SevenNet-0 (machine-learned potential) run on Hf2Nb2CrN5 (space group R3m, #160), ε_biax = -1.5% in the (0001) plane finished: total energy per atom referenced to zero strain = 3.876 meV/atom, average in-plane stress (tensile positive) = -3.356 GPa
PBE run on TiSiC2 (space group P3m1, #156), ε_biax = -2.4% in the (0001) plane finished: out-of-plane strain normal to (0001) = 2.473 %
rVV10 run on ScBN2 (space group C2/m, #12) finished: volume per atom = 9.5 Å3/atom
PBE run on BaSrHf2O6 (space group I-42m, #121), ε_biax = +1% in the (110) plane finished: lattice constant a = 5.883 angstrom, cell parameter along the c axis = 8.484 angstrom, ρ_calc = 7.669 g/cc, mean nearest-neighbour (NN) spacing = 2.234 angstrom, shortest Hf nearest-neighbour distance = 2.092 angstrom, longest Hf–X distance (X = first-shell neighbor) = 2.126 angstrom
PBE run on Ta3SiC4 (space group P-43m, #215) finished: computed band-gap energy = 0.00 eV
MACE-MPA-0 (machine-learned potential) run on YCo3AlSi (space group P6/mmm, #191) finished: ΔHf = -0.56 eV atom⁻¹
PBE+D3(BJ) run on Sb (space group R-3m, #166) finished: bulk modulus = 64 GPa; vs lab value: Sb (trigonal, R-3m): bulk modulus 40.4 GPa (single crystal, 295 K, Reuss value from single-crystal elastic constants)
rVV10 run on ZrTe2 (space group P63/mmc, #194) (remark: doubtful) finished: density of states within about 0.2 eV of the Fermi energy = 0.321 states/eV per atom
PET-OMat-S (machine-learned potential) run on CsCl-type RbI (space group Pm-3m, #221) finished: volume per atom = 45.4 Å3/atom; vs lab value: RbI (Fm-3m): volume 49.47 Å³/atom (diffraction)
LDA run on KMnCO3F (space group P-6m2) (remark: not the ground state) finished: volume per atom = 12.3 Å3/atom
PET-OMAD-S (machine-learned potential) run on MnP-type WP (space group Pnma, #62), ε_biax = +1.5% in the (001) plane finished: volume per atom = 14.5 Å3/atom; vs lab value: unstrained WP (Pnma): volume 14.39 Å³/atom (diffraction)
r2SCAN run on alpha-Ag3VO4, ε_biax = -2.25% in the (001) plane finished: static relative permittivity = 10.5; vs lab value: unstrained Ag3VO4 (C2/c): static permittivity 13 (polycrystal, 92% dense, 298 K, AC impedance spectroscopy)
CHGNet 0.3.0 (machine-learned potential) run on IrCu2 (space group P-3m1, #164), -4.5% equibiaxial strain in (0001), other strain components zero finished: total energy per atom referenced to zero strain = 104.3 meV/atom, average in-plane stress (tensile positive) = -32.10 GPa
LDA run on Cd3Bi2S2Cl8 (space group C2/m, #12) (remark: without LO-TO splitting) finished: maximum zone-center phonon frequency (no LO-TO splitting) = 359 1/cm
PBE run on Pb2TiRuO6 (space group P4/mmm, #123) finished: density of states within about 0.2 eV of the Fermi energy = 0.365 states/eV per atom
PBEsol run on LiNaO (space group P4/nmm, #129), ε_biax = -1.6% in the (001) plane (remark: without LO-TO splitting) finished: maximum zone-center phonon frequency (no LO-TO splitting) = 600 1/cm
SevenNet-0 (machine-learned potential) run on Hg2SnF6 (space group P-31m, #162) finished: bulk modulus = 20 GPa
PBE+D3(BJ) run on ScCl3 (space group R-3, #148), ε_biax = +4.5% in the (0001) plane (remark: without LO-TO splitting) finished: maximum zone-center phonon frequency (no LO-TO splitting) = 325 1/cm
PBE run on PdPtTe2 (space group P-3m1, #164) finished: bulk modulus = 103 GPa
r2SCAN run on ordered Cd0.5Zn0.5Te (space group Pmn21, #31), ε_biax = +2% in the (001) plane finished: lattice constant a = 4.544 angstrom, unit-cell edge length b = 7.953 angstrom, cell parameter along the c axis = 7.226 angstrom, ρ_calc = 5.507 g/cc, mean nearest-neighbour (NN) spacing = 2.714 angstrom, shortest Zn nearest-neighbour distance = 2.673 angstrom
vdW-DF run on LiRhIn2 (space group Fm-3m, #225) finished: volume per atom = 18.5 Å3/atom
LDA run on K3NaCrCl6 (space group R-3m, #166), at 4 GPa finished: total magnetic moment per atom = 0.36 μ_B/atom
PBEsol run on RuIr (space group P4/mmm, #123) (remark: without LO-TO splitting) finished: maximum zone-center phonon frequency (no LO-TO splitting) = 183 1/cm
B3LYP run on InAlAsBi (space group R3m, #160), in the InAlAsSb lattice finished: computed smallest direct gap = 0.360 eV